GFN1-xTB (tight binding) gives willemite-II trisilicon tetranitride (I-43d, No. 220) an atomic volume of 10.4 Å³/atom. In the lab, Si3N4 (P63/m) shows a volume of 10.42 Å³/atom (diffraction). DFT-PBE predicts that α-quartz silicon(IV) oxide (P3221, No. 154) ((0001) in-plane biaxial strain of +0.5%) has an atomic volume of 12.7 Å³/atom. Measurements on unstrained SiO2 (P3221) find a volume of 12.58 Å³/atom (298 K, diffraction).